{"formula": "CoCu3", "sg": "R-3m", "xc": "GGA-PBE", "magnetic moment [μB per atom]": 0.39}
{"formula": "ZnCrNiO4", "sg": "Imma", "xc": "r²SCAN", "magnetic moment [μB per atom]": 0.57}
{"formula": "LiCuO2", "sg": "R-3m", "xc": "GGA-PBE", "remark": "not the ground state", "magnetic moment [μB per atom]": 0.50}
{"formula": "PtNi5", "sg": "Cmmm", "case": "FM state", "xc": "TPSS", "magnetic moment [μB per atom]": 0.62}
{"formula": "tetrairon nitride", "sg": "Pm-3m", "case": "[001] axis strained uniaxially by -0.5%", "xc": "LDA (VWN)", "magnetic moment [μB per atom]": 1.44, "experiment": "unstrained Fe4N (cubic, Pm-3m): saturation moment per atom 1.78 μB (low temperature)"}
{"formula": "Fe3Si", "sg": "Pm-3n", "xc": "SCAN", "magnetic moment [μB per atom]": 1.89, "experiment": "Fe3Si (Fm-3m): saturation moment per atom 1.2 μB (saturation magnetization)"}
{"formula": "CrFeNi2P2", "sg": "P-62m", "xc": "GGA-PBE", "magnetic moment [μB per atom]": 0.55}
{"formula": "Li4Cr2O5", "sg": "Fddd", "xc": "PBE+U", "magnetic moment [μB per atom]": 0.00}
{"formula": "TiNbO4", "sg": "Pca2_1", "xc": "GGA-PBE", "magnetic moment [μB per atom]": 0.12}
{"formula": "HfWTi2O8", "sg": "P-4m2", "case": "ε_biax = +2% in the (110) plane", "xc": "GGA-PBEsol", "magnetic moment [μB per atom]": 0.11}
{"formula": "Na3PdMnO4", "sg": "Cmcm", "xc": "PBE+U", "magnetic moment [μB per atom]": 0.00}
{"formula": "MnSSe", "sg": "P2/m", "xc": "LDA (VWN)", "magnetic moment [μB per atom]": 0.87}